Calculations on tetragonal Al4Co3Ni (space group P4/mmm) with optB88-vdW yield a volume of 11.8 Å3/atom. Calculations on monoclinic AuSb3O6 (space group P2/m) (keeping the AuBi3O6 lattice) with HSE06 hybrid DFT yield a calculated smallest valence-to-conduction band gap at the same k-point of 1.814 eV. Calculations on tetragonal ordered Ta0.2Nb0.8 (space group I4/m) with DFT-LDA yield a density of electronic states g(E) within roughly 0.2 eV on either side of the Fermi level of 1.486 states/eV per atom. With HSE03, we obtain for cubic AlCoMnTa (space group F-43m) (+2.4% (110) biaxial strain) a calculated energy band gap of 0.95 eV. With PBEsol+SOC, we obtain for L12 FeNi3 (+4.5% (111) biaxial strain) a magnetic moment per atom of 1.20 μB/atom. In the lab, unstrained FeNi3 (Pm-3m) shows a saturation moment per atom of 1.183 μB (magnetic induction). Calculations on SrCa4Bi2O2 (space group Pmm2) with r2SCAN meta-GGA yield an a of 4.797 Å, a lattice constant b of 4.925 Å, a c lattice constant of 9.613 Å, a density of 5.103 g/cm³ and an average nearest-neighbor distance ⟨dNN⟩ of 2.586 Å. Calculations on cubic MgO (space group Pm-3m) (P = 8 GPa) with LMBJ yield a reciprocal of the direction-averaged inverse hole effective mass of 1.201 mₑ. Calculations on orthorhombic C6H3I3 (space group P212121) (P = 4.5 GPa) with PET-MAD-S 1.6+D3(BJ) (machine-learned potential) (remark: without LO-TO splitting) yield a highest phonon wavenumber at q = 0 (without LO–TO splitting) of 3235 cm-1. Calculations on InGa4P4Sb (space group Imm2) (+1% biaxial strain in the (001) plane) with HSE06 hybrid DFT (remark: doubtful: the cell may not be fully relaxed) yield a calculated energy band gap of 0.92 eV. With r2SCAN meta-GGA, we obtain for tetragonal Ca3Sr2Ba (space group P4/mmm) (-2% (100) biaxial strain) a volume of 51.1 Å3/atom. Calculations on Li2TlGaSe2Te2 (space group P1) with GGA-PBEsol yield a calculated energy band gap of 0.00 eV. With PET-OMat-S (machine-learned potential), we obtain for cubic ZnCo2Mn (space group Fm-3m) a polycrystalline shear modulus in the Voigt-Reuss-Hill approximation of 73.96 GPa, an aggregate Young's modulus Y (VRH) of 193.7 GPa, a stiffness matrix element C11 of 212.1 GPa, a stiffness matrix element C12 of 147.7 GPa, a stiffness matrix element C44 of 127.7 GPa and an isotropic Poisson ratio (VRH) of 0.309. Calculations on Pb2CdSeO6 (space group Fm-3m) with SCAN yield a calculated energy band gap of 0.87 eV. With DFT-LDA, we obtain for orthorhombic ordered Sn0.25Ge0.75S (space group Pmmm) (P = 1 GPa) a density of electronic states g(E) within roughly 0.2 eV on either side of the Fermi level of 0.040 states/eV per atom. Calculations on orthorhombic Cu3Pt4Mn (space group Pmmm) with HSE06 hybrid DFT yield a volume of 14.0 Å3/atom. Calculations on tetragonal Ag4Ni5 (space group I4/mmm) with EAM (force field) yield a lowest ω_opt(Γ) (< 0 if imaginary) of 58.67 cm-1.